DFT results

## Li₅LaSi₄ [P4/m]
MACE-MPA-0 (machine-learned potential) results
remark: doubtful: the cell and its end members may not have kept one structure
energy of mixing from La3Si2 and Li3Si2 in the P4/mbm structure: 110.4 meV/atom

## Ge₃C (11-20) surface [P3m1], 3.6 Å thick film
DFT-r2SCAN results
remark: doubtful: it includes the strain energy of another functional's geometry
surface energy: 0.4 J/m2

## Ga2SeS [P3m1], sheet, 3 layers
HSE06@PBE results
calculated smallest direct gap: 2.349 eV

## Cs₂Y₂Hg₂SeS₅ [Amm2]
DFT-r2SCAN results
remark: doubtful
hole mass (harmonic mean over directions): 0.668 m_e

## rhombohedral graphite (C) [R-3m], neutral C vacancy, 32-atom cell
SCC-DFTB+LJ (tight binding) results
remark: doubtful: the moment doesn't fit the electron count, so bands are partly filled on this k-mesh
net spin moment of the cell: 1.145 μB
largest spin moment on one atom: 0.264 μB

## GeSi5 [Imm2], Mg substituting for Si (next to 2 Ge and 2 Si), 1 in 25
DFT-PBEsol results
remark: doubtful: the moment doesn't fit the electron count, so bands are partly filled on this k-mesh
net spin moment of the cell: 0.527 μB
largest spin moment on one atom: 0.062 μB

## cubic InP (110) surface [F-43m], 4.2 Å thick film
HSE06@PBE results
ionization potential: 5.8 eV
lab value: ionisation energy 5.69 eV ((110) face, photoelectric threshold)

## Ge₃Si₃N₈ [R3], neutral Si-on-Ge antisite defect (Si_{Ge}), 28-atom simulation cell, with respect to the elemental phases
DFT-PBEsol results
remark: doubtful: it includes the strain energy of another functional's geometry
formation energy: -2.5 eV

## Al₂NP (11-20) surface [P3m1], 5.2 Å thick film
HSE06+D3(BJ) results
ionization potential: 5.9 eV

## SnGeSi₂O₈ [Pmmm], neutral O monovacancy (V_{O}) (next to 1 O, 2 Si and 1 Sn), 36-atom supercell
DFT-PBE results
calculated widest gap near the Fermi level: 2.074 eV
calculated gap between filled and empty levels: 2.074 eV

## KTiS₂ (11-20) surface [R-3m], 5.5 Å thick film
DFT-PBE results
magnetic moment: 0.1 μB/atom

## monoclinic GaAlO₃ (100) surface, 5.8 Å thick film
DFT-PBE results
electron affinity: 3.7 eV

## C11b CuZr₂ (001) surface, 22.1 Å thick film
WC results
remark: doubtful: it includes the strain energy of another functional's geometry
surface energy: 2.3 J/m2

## Sn₃PbS₄ [Pm-3m]
PET-OMat-S (machine-learned potential) results
volume: 26 Å³/atom

## SnGeSi₄O₁₂ [C222]
optB86b-vdW results
remark: doubtful: it includes the strain energy of another functional's geometry
formation energy: -2.4 eV/atom

## SiGeS2Se2, sheet
DFT-PBEsol results
density of states within about 0.4 eV of the Fermi level: 0.179 states/eV per atom